| Formula | Symmetry | Case | measured | Method | Remark | Result |
|---|---|---|---|---|---|---|
| Pt3IrAl4 | #146 | - | - | PET-OMat-S (machine-learned potential) | without LO-TO splitting | highest Γ-point phonon frequency 353 cm^-1 |
| S | P3121 | - | S (Fddd): volume 25.76 Å³/atom (298 K, diffraction) | DFT-r2SCAN | doubtful: it relaxed to a cell whose proportions differ from the given one's by over 8% | volume 27.1 A^3/atom |
| Co2Ni2VSi3 | #6 | - | - | SevenNet-l3i5 (machine-learned potential) | - | enthalpy of formation -0.44 eV per atom |
| RbDyPdO3 | #44 | - | - | DFT-PBEsol | - | largest on-site spin moment 4.786 Bohr magnetons; DOS near EF (about ±0.2 eV) 1.239 states/eV per atom; DOS spin polarization near EF -99.34 % |
| YSc2InN4 | #160 | biaxially strained by -3.6% in the (0001) plane | - | revPBE | - | theoretical energy gap 0.46 eV |
| Zr2P2ClBr | - | two-dimensional crystal, biaxially strained in plane by +1% | - | DFT-HSE06 | doubtful: the step to a band edge, which was taken from another method's bands, may not hold here | ionization potential 4.44 eV |
| Au2InSn2Sb | #115 | - | - | MACE-MPA-0 (machine-learned potential) | - | incompressibility 65 GPa |
| tungsten disulfide | #194 | biaxially strained by +1.2% in the (0001) plane | unstrained WS2 (P63/mmc): volume 17.68 Å³/atom (diffraction) | PBE+D3(BJ) | - | volume 17.7 A^3/atom |
| BaSrZrTiO6 | Pmmm | - | - | DFT-r2SCAN | - | orientationally averaged effective hole mass (harmonic average) 1.383 m₀ |
| NbP | I41md | -2% biaxial strain in the (110) plane | - | PET-OMat-S (machine-learned potential) | - | volume 15.7 A^3/atom |
| IrPt2PdSi4 | Pm | +1% biaxial strain in the (001) plane | - | SevenNet-0 (machine-learned potential) | - | volume 15.3 A^3/atom |
| lithium nitrate | #167 | - | refractive index 1.435 (trigonal, at 589 nm, least principal value) | DFT-PBE | - | minimum optical phonon frequency ω_min at the Γ point (imaginary modes negative) 114.7 cm^-1; mean electronic dielectric constant ε∞ 2.602; n∞ (orientational average) 1.613; linear birefringence (e-ray index minus o-ray index) -0.276 |
| In2SeS | - | sheet, +4.8% uniaxial strain along a shortest lattice vector | - | DFT-PBE | - | cell parameter a 4.180 angstrom; lattice parameter b 20.42 angstrom; mean distance to the closest neighbouring atom 2.594 angstrom; thickness between the outermost atoms 5.437 angstrom; smallest first-neighbour distance of selenium 2.659 angstrom; largest Se–ligand distance in the first coordination shell 2.693 angstrom |
| TiV3O8 | Cm | -3.6% biaxial strain in the (001) plane | - | DFT-r2SCAN | - | cell parameter a 11.59 angstrom; lattice parameter b 3.574 angstrom; c lattice constant 6.700 angstrom; theoretical density 4.088 g/cm3; mean distance to the closest neighbouring atom 1.791 angstrom; smallest first-neighbour distance of vanadium 1.660 angstrom |
| PTO | #221 | 5 GPa | - | WC | - | orientationally averaged effective hole mass (harmonic average) 0.403 m₀ |
| WO3 | Pm-3m | +1.5% biaxial strain in the (110) plane | unstrained WO3 (P21/c): volume 13.22 Å³/atom (diffraction) | DFT-PBEsol | - | volume 14.0 A^3/atom |